DFT results

hexagonal Li3Sb [No. 194] by MACE-MPA-0+D3(BJ) (machine-learned potential) → volume 18.2 Å³ per atom; vs measured: volume = 19.88 Å³/atom (diffraction)
B3CoFe2Mo3 [No. 38] by MACE-MPA-0 (machine-learned potential) → formation energy -0.36 eV per atom
HInO2 [No. 31], (110) face, 13.6 Å thick by DFT (PBE) → surface energy 0.84 J/m²
MnFeAl2Sn2 [P-4m2] by DFT (PBEsol) → lattice constant a 4.077 Å, lattice constant c 5.983 Å, density 6.716 g/cm³, mean distance to the nearest neighbour 2.573 Å, shortest distance between two atoms 2.516 Å
ordered In0.4Ga0.6P [No. 8], (010) face, 4.0 Å thick by DFT (r2SCAN) → electron affinity 3.59 eV
WS2 [P63/mmc], sheet, 5 layers by PBE+D3(BJ) → ionization energy 5.06 eV; vs measured: WS2 (R3m): ionisation energy = 5.74 eV (film, 1 layer)
O4SiZr [No. 216] by MACE-MPA-0+D3(BJ) (machine-learned potential) → volume 24.0 Å³ per atom; vs measured: O4SiZr (I41/amd): volume = 10.97 Å³/atom (diffraction)
HfSSe3Ti [No. 156] by DFT (r2SCAN) → density of states within about 0.4 eV of the Fermi level 0.167 states/eV per atom
lithium-intercalated graphite (C6Li), (10-10) face, 11.2 Å thick by optB88-vdW → density of states within about 0.2 eV of the Fermi level 0.270 states/eV per atom
AlAsGaSb [No. 160], neutral As-on-Ga antisite defect, +0.8% biaxial epitaxial strain on (0001) (ordered-phase indexing), 28-atom simulation cell by PBE0 (remark: doubtful) → net spin moment of the cell 0.000 μB
Ta, (110)-oriented film, roughly 14 Å in thickness, outermost Ta sites occupied by W by DFT (PBEsol) → work function 4.80 eV
BiSbI6 [P312], sheet, 3 layers by r²SCAN+D3(BJ) → ionization energy 6.29 eV